Computed values

compound & space group & lab value & method & remark & volume [Å³/atom] \\
\hline
β-Ti3Au & Pm-3n & volume 16.54 Å³/atom (diffraction) & DFT-HSE06 & in a magnetic state that probably isn't this functional's lowest, since another run in it finds one of lower formation energy & 16.4 \\